{"formula": "Sc2HfRh2", "sg": "P-3m1", "xc": "LDA", "atomic volume [Å^3/atom]": 18.7}
{"formula": "monoclinic Hg3As2I2", "sg": "#12", "case": "pressurized to 3 GPa", "xc": "rVV10", "atomic volume [Å^3/atom]": 29.7}
{"formula": "orthorhombic intermetallic NbTa2Ru3", "sg": "#65", "xc": "BEEF-vdW", "atomic volume [Å^3/atom]": 16.2}
{"formula": "BaAgAuF6", "sg": "C2", "xc": "r²SCAN", "atomic volume [Å^3/atom]": 17.3}
{"formula": "BaLu2Se3", "sg": "P-3m1", "xc": "HSE06", "atomic volume [Å^3/atom]": 25.9}
{"formula": "Ti4Zn", "sg": "I4/mmm", "xc": "r2SCAN+D3(BJ)-ATM", "atomic volume [Å^3/atom]": 16.3}
{"formula": "tetragonal strontium nickel tin silicide SrNiSn2Si", "sg": "#107", "xc": "HSE12s", "atomic volume [Å^3/atom]": 21.7}
{"formula": "monoclinic palladium silver oxide PdAgO2", "sg": "#12", "xc": "GGA-PBEsol", "atomic volume [Å^3/atom]": 13.4}
{"formula": "Ga3N2As", "sg": "P3m1", "xc": "PET-MAD-S 1.6 (machine-learned potential)", "atomic volume [Å^3/atom]": 14.6}
{"formula": "triclinic Sb3AsO4F4", "sg": "#1", "xc": "rVV10", "atomic volume [Å^3/atom]": 17.1}
{"formula": "rhombohedral InB3Sb4", "sg": "#160", "case": "pressurized to 10 GPa", "xc": "HSE06", "atomic volume [Å^3/atom]": 19.1}
{"formula": "monoclinic ZrSn2S4Se2", "sg": "#8", "case": "(010)-plane biaxial strain: -0.75%", "xc": "HSE06+D3(BJ)", "atomic volume [Å^3/atom]": 22.6}
{"formula": "HP-bismuth trioxide", "case": "(10-10)-plane biaxial strain: -0.8%", "xc": "GGA-PBEsol", "atomic volume [Å^3/atom]": 15.2, "expt.": "unstrained Bi2O3 (P-421c): volume 16.88 Å³/atom (diffraction)"}
{"formula": "triclinic Sc2Cl2IBr3", "sg": "#1", "xc": "HSE06+D3", "atomic volume [Å^3/atom]": 32.6}
{"formula": "monoclinic SiGe3C4", "sg": "#6", "xc": "GGA-PBEsol", "atomic volume [Å^3/atom]": 14.6}
{"formula": "W5TiAl2", "sg": "P-4m2", "xc": "PET-OMAD-S (machine-learned potential)", "atomic volume [Å^3/atom]": 15.2}